Calculated properties

tetragonal Ca2Mg [P4/mmm]
functional: r2SCAN
calculated band gap: 0.00 eV

vacancy-ordered double perovskite caesium hafnium chloride
functional: HSE06
calculated band gap: 5.53 eV
measured: optical gap = 5.6 eV (powder, photoluminescence excitation maximum of the intrinsic 375 nm emission)

monoclinic K2TlTeS [P21/m]
functional: r²SCAN+rVV10
calculated band gap: 0.00 eV

orthorhombic Sr2V2OF10 [Cmce]
functional: r²SCAN+U
calculated band gap: 0.00 eV

monoclinic BiCdO2Br [P21/m]
functional: HSE06
calculated band gap: 3.66 eV
measured: BiCdO2Br (alloy, I4/mmm): band gap = 2.76 eV (nanostructure, diffuse reflectance)

monoclinic C6H7BrO4 [P21]
functional: HSE06
calculated band gap: 5.38 eV

hexagonal Ce3AlVS7 [P63]
functional: HSE06
calculated band gap: 2.52 eV

RbK2GdNb2O8 [P-3m1]
functional: HSE06
calculated band gap: 5.86 eV